First-principles data

1. hexagonal Zr₂Ga(11-20) slab (space group P6₃/mmc, #194), t_film = 9.6 Å: hybrid DFT (HSE06) work function φ 4.02 eV
2. orthorhombic HfTi₂GeO₈ (space group Pmm2, #25), Bi_Ge, substituted fraction x = 1/4: r²SCAN+D3(BJ) total spin moment per cell 1 Bohr magnetons, largest atomic spin magnetic moment 0.149 Bohr magnetons
3. orthorhombic La₃Pd(110) slab (space group Cmcm, #63), t_film = 3.7 Å: r²SCAN+SOC work function φ 2.62 eV
4. monoclinic Sc₃Hf₂ZrN₆(010) slab (space group C2/m, #12), t_film = 9.5 Å: TM (remark: doubtful: the k-mesh, or the interpolation on it, may be too coarse) work function φ 3.04 eV
5. rhombohedral Nb₇Ir₆ (space group R-3m, #166): r²SCAN+rVV10 volume per atom 16.3 A^3/atom
6. tetragonal Ti₅Se₄(101) slab (space group I4/m, #87), t_film = 12.9 Å: DFT (LDA) calculated band gap 0.00 eV
7. Mo4BSi (space group P4/mcc), (101) surface, 5.5 Å film: r²SCAN+SOC work function φ 4.17 eV
8. hexagonal KF (space group P6₃/mmc, #194): DFT-PBEsol volume per atom 18.6 A^3/atom; vs experimental value: KF (Fm-3m): volume = 19.11 Å³/atom (diffraction)
9. HfTiAl4 (space group F-43m), Pb substituting for Al, 1 in 32: DFT (r2SCAN) a 7.375 angstrom, ⟨d⟩ from the doped site to its 6 NNs 2.721 angstrom, relative variation of the volume per atom 1.346 %
10. cubic Mg₂FeH₆ (space group Fm-3m, #225), neutral V_Mg, 36-atom supercell, elemental reference states: DFT (LDA) (remark: doubtful: it includes the strain energy of another functional's geometry) formation energy 4.77 eV
11. orthorhombic Nb₅Si₂P (space group Fmmm, #69), Zn_Si, substituted fraction x = 1/8: DFT (r2SCAN) a 9.249 angstrom, b-axis length 9.251 angstrom, cell parameter along the c axis 11.86 angstrom, ⟨d⟩ from the doped site to its 9 NNs 2.608 angstrom, relative variation of the volume per atom 0.255 %
12. trigonal Mg₄Pd₂Ag₃(10-10) slab (space group P-3m1, #164), t_film = 7.8 Å: hybrid DFT (HSE06) work function φ 3.94 eV
13. tetragonal MgTaRh₂ (space group P4/mmm, #123), W_Ta, substituted fraction x = 1/8: PET-OMAD-S (machine-learned potential) substitution energy E_sub 0.76 eV
14. tetragonal Zn₃Al (space group I4/mmm, #139): DFT (r2SCAN) DOS within ~0.4 eV of EF 0.282 states/eV per atom
15. cubic Cr₆GaGe (space group Pm-3, #200): optB86b-vdW DOS within ~0.4 eV of EF 0.735 states/eV per atom
16. tetragonal Mg₃RhCu₂ (space group P4/mmm, #123): DFT-PBEsol (remark: without LO-TO splitting) highest optical phonon frequency at Γ 323 cm⁻¹
17. hexagonal Ag₂V₃S₆Se(10-10) slab (space group P-62m, #189), t_film = 14.1 Å: hybrid DFT (HSE06) calculated band gap 0.00 eV
18. Y₄AgAl₃, (110)-cut slab, thickness of about 10 Å, with substitution of the outermost Al by In: HISS DOS within ~0.2 eV of EF 0.524 states/eV per atom
19. monoclinic TiPt₃Si₃Ge (space group Pm, #6): PBEsol+DMFT max. long-lived d moment (PM state) 0.223 Bohr magnetons, largest instantaneous d-shell magnetic moment 1.609 Bohr magnetons
20. trigonal NbTi₂SiC₄(11-20) slab (space group P3m1, #156), t_film = 8.1 Å: WC work function φ 3.53 eV
21. tetragonal TiNbPdZn(110) slab (space group P4mm, #99), t_film = 5.9 Å: vdW-DF-cx calculated band gap 0.00 eV
22. cubic ZnGaBi (space group F-43m, #216), neutral V_Ga, 24-atom supercell, elemental reference states: optB88-vdW (remark: doubtful) formation energy 0.29 eV
23. orthorhombic Ta₂WMn (space group Pmma, #51): r²SCAN+rVV10 E_form -0.08 eV per atom
24. Rb2KAt3 (space group P-3m1), (11-20) surface, 5.2 Å film: DFT-PBEsol electron affinity (EA) 2.10 eV